Computed values

r2SCAN predicts that Ba2WO5 in Pnma has a strongest Raman line of 821 cm-1, a strongest Raman line percent of area of 32, a strongest Raman line efficiency of 370 ×10⁻⁹ per cm per sr, a total Raman efficiency of 1200 ×10⁻⁹ per cm per sr and a mean electronic permittivity of 4.22.
r2SCAN+rVV10 and r2SCAN predicts that Bi2O2Se in C2/c, #15 has a strongest Raman line of 79 cm-1, a strongest Raman line percent of area of 28, a strongest Raman line efficiency of 11000 ×10⁻⁹ per cm per sr, a total Raman efficiency of 40000 ×10⁻⁹ per cm per sr and a mean electronic permittivity of 10.20. In the lab, Bi2O2Se (I4/mmm) shows an electronic permittivity of 13.3 (single crystal, in the basal plane, infrared reflectivity fit).
r2SCAN predicts that Ca3P4 in Fdd2, #43 has a strongest Raman line of 335 cm-1, a strongest Raman line percent of area of 23, a strongest Raman line efficiency of 6500 ×10⁻⁹ per cm per sr, a total Raman efficiency of 28000 ×10⁻⁹ per cm per sr and a mean electronic permittivity of 9.52.
r2SCAN predicts that Pt2TlSe3 in P-3m1, #164 has a strongest Raman line of 210 cm-1, a strongest Raman line percent of area of 35, a strongest Raman line efficiency of 73000 ×10⁻⁹ per cm per sr, a total Raman efficiency of 210000 ×10⁻⁹ per cm per sr and a mean electronic permittivity of 15.86.
r2SCAN gives WAg3O3F3 in R3, #146 a strongest Raman line of 885 cm-1, a strongest Raman line percent of area of 64, a strongest Raman line efficiency of 1400 ×10⁻⁹ per cm per sr, a total Raman efficiency of 2200 ×10⁻⁹ per cm per sr and a mean electronic permittivity of 4.01.
r2SCAN gives Al2SnO4 in Ama2 a strongest Raman line of 107 cm-1, a strongest Raman line percent of area of 38, a strongest Raman line efficiency of 120 ×10⁻⁹ per cm per sr, a total Raman efficiency of 310 ×10⁻⁹ per cm per sr and a mean electronic permittivity of 3.46.
r2SCAN gives CaH4C4O6 in C222_1, #20 a strongest Raman line of 3253 cm-1, a strongest Raman line percent of area of 19, a strongest Raman line efficiency of 76 ×10⁻⁹ per cm per sr, a total Raman efficiency of 400 ×10⁻⁹ per cm per sr and a mean electronic permittivity of 2.71.
r2SCAN predicts that chalcopyrite ZnGeP2 has a strongest Raman line of 326 cm-1, a strongest Raman line percent of area of 46, a strongest Raman line efficiency of 3200 ×10⁻⁹ per cm per sr, a total Raman efficiency of 7100 ×10⁻⁹ per cm per sr and a mean electronic permittivity of 10.57. As measured, it has an electronic permittivity of 10.07 (chalcopyrite).
r2SCAN gives Ba3Bi2(PO4)4 in C2/c a strongest Raman line of 287 cm-1, a strongest Raman line percent of area of 27, a strongest Raman line efficiency of 140 ×10⁻⁹ per cm per sr, a total Raman efficiency of 540 ×10⁻⁹ per cm per sr and a mean electronic permittivity of 3.24.
r2SCAN+rVV10 and r2SCAN gives MoWSeS3 in P3m1, #156 a strongest Raman line of 248 cm-1, a strongest Raman line percent of area of 30, a strongest Raman line efficiency of 1500 ×10⁻⁹ per cm per sr, a total Raman efficiency of 4900 ×10⁻⁹ per cm per sr and a mean electronic permittivity of 11.56.
r2SCAN predicts that In2C3N6 in R-3c, #167 has a strongest Raman line of 178 cm-1, a strongest Raman line percent of area of 21, a strongest Raman line efficiency of 120 ×10⁻⁹ per cm per sr, a total Raman efficiency of 600 ×10⁻⁹ per cm per sr and a mean electronic permittivity of 3.82.
r2SCAN predicts that Ag2SiS3 in P2_1/c, #14 has a strongest Raman line of 405 cm-1, a strongest Raman line percent of area of 36, a strongest Raman line efficiency of 970 ×10⁻⁹ per cm per sr, a total Raman efficiency of 2700 ×10⁻⁹ per cm per sr and a mean electronic permittivity of 5.81.
r2SCAN predicts that TiGeO4 in I-4m2, #119 has a strongest Raman line of 195 cm-1, a strongest Raman line percent of area of 27, a strongest Raman line efficiency of 360 ×10⁻⁹ per cm per sr, a total Raman efficiency of 1300 ×10⁻⁹ per cm per sr and a mean electronic permittivity of 4.86.
r2SCAN+rVV10 and r2SCAN gives Bi2SrBa2 in Cmc2_1, #36 a strongest Raman line of 65 cm-1, a strongest Raman line percent of area of 21, a strongest Raman line efficiency of 1200 ×10⁻⁹ per cm per sr, a total Raman efficiency of 5900 ×10⁻⁹ per cm per sr and a mean electronic permittivity of 8.63.
r2SCAN predicts that PdCaF6 in R-3, #148 has a strongest Raman line of 593 cm-1, a strongest Raman line percent of area of 40, a strongest Raman line efficiency of 230 ×10⁻⁹ per cm per sr, a total Raman efficiency of 580 ×10⁻⁹ per cm per sr and a mean electronic permittivity of 2.58.
r2SCAN+rVV10 and r2SCAN predicts that NaH6TeO6F in R3, #146 has a strongest Raman line of 661 cm-1, a strongest Raman line percent of area of 20, a strongest Raman line efficiency of 110 ×10⁻⁹ per cm per sr, a total Raman efficiency of 550 ×10⁻⁹ per cm per sr and a mean electronic permittivity of 2.55.
r2SCAN+rVV10 and r2SCAN predicts that Cs2Se3 in Cmc2_1, #36 has a strongest Raman line of 251 cm-1, a strongest Raman line percent of area of 38, a strongest Raman line efficiency of 7200 ×10⁻⁹ per cm per sr, a total Raman efficiency of 19000 ×10⁻⁹ per cm per sr and a mean electronic permittivity of 4.76.
r2SCAN+rVV10 and r2SCAN gives Zr2Se3S in Pmn2_1, #31 a strongest Raman line of 225 cm-1, a strongest Raman line percent of area of 45, a strongest Raman line efficiency of 5200 ×10⁻⁹ per cm per sr, a total Raman efficiency of 11000 ×10⁻⁹ per cm per sr and a mean electronic permittivity of 9.65.
r2SCAN predicts that BaAgB3S6 in Cc has a strongest Raman line of 135 cm-1, a strongest Raman line percent of area of 10, a strongest Raman line efficiency of 190 ×10⁻⁹ per cm per sr, a total Raman efficiency of 1900 ×10⁻⁹ per cm per sr and a mean electronic permittivity of 4.55.
r2SCAN predicts that Y5La3O12 in P1, #1 has a strongest Raman line of 347 cm-1, a strongest Raman line percent of area of 12, a strongest Raman line efficiency of 41 ×10⁻⁹ per cm per sr, a total Raman efficiency of 340 ×10⁻⁹ per cm per sr and a mean electronic permittivity of 3.87.
r2SCAN gives TiSn3O8 in Immm a strongest Raman line of 605 cm-1, a strongest Raman line percent of area of 29, a strongest Raman line efficiency of 130 ×10⁻⁹ per cm per sr, a total Raman efficiency of 440 ×10⁻⁹ per cm per sr and a mean electronic permittivity of 4.66.
r2SCAN predicts that Ca3Al3SbSi2O14 in P321 has a strongest Raman line of 579 cm-1, a strongest Raman line percent of area of 29, a strongest Raman line efficiency of 39 ×10⁻⁹ per cm per sr, a total Raman efficiency of 140 ×10⁻⁹ per cm per sr and a mean electronic permittivity of 2.96.
r2SCAN predicts that wurtzite BP in P6_3mc, #186 has a strongest Raman line of 806 cm-1, a strongest Raman line percent of area of 53, a strongest Raman line efficiency of 810 ×10⁻⁹ per cm per sr, a total Raman efficiency of 1500 ×10⁻⁹ per cm per sr and a mean electronic permittivity of 8.68. Experiment gives BP (F-43m) an electronic permittivity of 7.8 (300 K).
r2SCAN predicts that Ta2MgO6 in P321, #150 has a strongest Raman line of 682 cm-1, a strongest Raman line percent of area of 17, a strongest Raman line efficiency of 260 ×10⁻⁹ per cm per sr, a total Raman efficiency of 1500 ×10⁻⁹ per cm per sr and a mean electronic permittivity of 4.79.